Simulation summary

Task: estimate the r²SCAN result for tetragonal Os₃GaAlGe₃ (P4̄).
Answer: magnetization M 0.00 μB/atom

Task: estimate the r2SCAN, for the best-conducting or the mean polarisation result for cubic K₃Mo₄O₁₂ (Im3̄m).
Answer: lowest plasmon resonance energy (max-conductivity or avg. polarization) 1.97 eV

Q: What does r2SCAN+rVV10 give for tetragonal ordered Zr₀.₇₅Ti₀.₂₅O₂(112) (I4̄2m)?
A: The E_surf is 1.57 J m-2.

Q: What does r2SCAN+rVV10 give for tetragonal Cu₅GaTe₄(111) (I4̄2m) (remark: perhaps lowered by a distortion)?
A: The E_surf is 0.26 J m-2.

Q: What does Meep, on r2SCAN give for rhombohedral NbTc₂N₂ (R3̄m)?
A: The wire-grid polarizer extinction ratio at 365 nm is 34.9 dB and the wire-grid transmission for the passed polarisation at 365 nm is 66 %.

Task: estimate the Boltzmann equation in r2SCAN result for hollandite titanium(IV) oxide (temperature: 300).
Answer: average κ_L at room temperature (BTE, r2SCAN) 5.64 W/(m K), lattice thermal conductivity along the least conductive direction at room temperature (r2SCAN) 3.98 W/(m K), κ_ph anisotropy (most conductive over least conductive direction) at room temperature in r2SCAN 2.2, mode-averaged phonon linewidth normalized by frequency at room temperature with the r2SCAN meta-GGA 4.6 % and fraction of the phonon thermal conductivity carried by interband tunneling at room temperature (r2SCAN BTE) 10.68 %
Experiment gives TiO2 (phase not stated) a thermal conductivity of 8.8 W/(m K).

Task: estimate the HSE result for rhombohedral Sr₂Al₂TiGeO₆(BO₃)₂ (R3̄).
Answer: theoretical E_gap 4.34 eV

Q: What does HSE06+D3 give for tetragonal Ag₂BeGeTe₄ (I4̄)?
A: The enthalpy of formation is -0.16 eV per atom.

Q: What does HSE give for monoclinic LiBe₂AlGe₄S₈Cl₈ (C2)?
A: The theoretical smallest valence-to-conduction band separation at the same k-point is 3.67 eV.

Task: estimate the rev-vdW-DF2 result for orthorhombic trifluorosulfonium tetrafluoroborate (P2₁2₁2₁).
Answer: volume per atom 15.7 Å³ per atom
Experimentally, (SF3)(BF4) (Pnma) has a volume of 13.77 Å³/atom (diffraction).

Q: What does GGA-PBEsol give for tetragonal yttrium platinum borocarbide (I4/mmm)?
A: The Allen–Dynes logarithmic average frequency is 18.5 meV, the intrinsic London penetration depth is 56 nm, the coherence length ξ of the defect-free superconductor is 19 nm, the Fermi-surface variation of the superconducting energy gap Δ is 52 % and the λ × mean-squared phonon energy is 1518 meV².

Q: What does derived from displacements and Berry phases for the dielectric response (r2SCAN+U) give for monoclinic BiVO₃ (P2₁/c)?
A: The average frequency ω_avg of the polar lattice vibrations is 33 cm^-1.